Calculations on Zn2PCl in P3m1 with PBEsol+D3(BJ) (remark: without LO-TO splitting) yield a top optical phonon of 381 cm⁻¹.

Calculations on rhombohedral MgAl$_2$S$_2$Se$_2$ in R$\bar{3}$m with MACE-MPA-0+D3(BJ) (machine-learned potential) (remark: without LO-TO splitting) yield a top optical phonon of 566 cm⁻¹.

Calculations on tetragonal CuO in P4$_2$/mmc with DFT (LDA) (remark: without LO-TO splitting) yield a top optical phonon of 563 cm⁻¹. In the lab, CuO (monoclinic tenorite, C2/c) shows a highest zone-centre phonon of 633.5 cm⁻¹ (powder, in situ Raman).

With PET-OMAD-S+D3(BJ) (machine-learned potential), we obtain for trigonal Ga$_2$AlAs$_3$ in P3m1 (remark: without LO-TO splitting) a top optical phonon of 369 cm⁻¹.

Calculations on hexagonal Na$_6$GeTe in P$\bar{6}$m2 with PET-OMat-S (machine-learned potential) (remark: without LO-TO splitting) yield a top optical phonon of 184 cm⁻¹.

With DFT-PBE, we obtain for orthorhombic SnSi$_2$Ge$_3$ in Imm2 (biaxial ε$_∥$ = -1.2%, (001) plane) (remark: without LO-TO splitting) a top optical phonon of 392 cm⁻¹.

With PET-MAD-S 1.6 (machine-learned potential), we obtain for tetragonal BaMg$_2$Pb in P4/mmm (remark: without LO-TO splitting) a top optical phonon of 204 cm⁻¹.

With DFT-PBEsol, we obtain for trigonal PbGeCSi in P3m1 (remark: without LO-TO splitting) a top optical phonon of 731 cm⁻¹.

Calculations on orthorhombic ordered WS$_{1.5}$Te$_{0.5}$ in Pmc2$_1$ (uniaxial strain ε = -1.2% along [100]) with PBE+D3(BJ) (remark: without LO-TO splitting) yield a top optical phonon of 414 cm⁻¹.

Calculations on rhombohedral Sb in R-3m (+2.25% biaxial strain in the (0001) plane) with WC (remark: without LO-TO splitting) yield a top optical phonon of 128 cm⁻¹. As measured, unstrained Sb (R-3m) has a highest zone-centre phonon of 155.8 cm⁻¹ (single crystal, 7 K, femtosecond pump-probe reflectivity).

With DFT-PBEsol, we obtain for antiperovskite ZnCNi$_3$ (keeping the MgCNi$_3$ lattice) (remark: without LO-TO splitting) a top optical phonon of 590 cm⁻¹.

Calculations on L12 Ni3Pd in Pm-3m with EAM (force field) (remark: without LO-TO splitting) yield a top optical phonon of 280 cm⁻¹.

With PET-OMat-S (machine-learned potential), we obtain for PtNiAl3 in P3m1 (remark: without LO-TO splitting) a top optical phonon of 370 cm⁻¹.

With DFT (LDA), we obtain for α-AlH$_3$ (remark: without LO-TO splitting) a top optical phonon of 1880 cm⁻¹.

Calculations on trigonal ordered Mg$_{0.5}$Hg$_{0.5}$O in P3m1 with DFT-PBEsol (remark: without LO-TO splitting) yield a top optical phonon of 569 cm⁻¹.

With DFT-PBE, we obtain for CaMgF4 in Cmmm (+2.4% uniaxial strain along [100]) (remark: without LO-TO splitting) a top optical phonon of 449 cm⁻¹.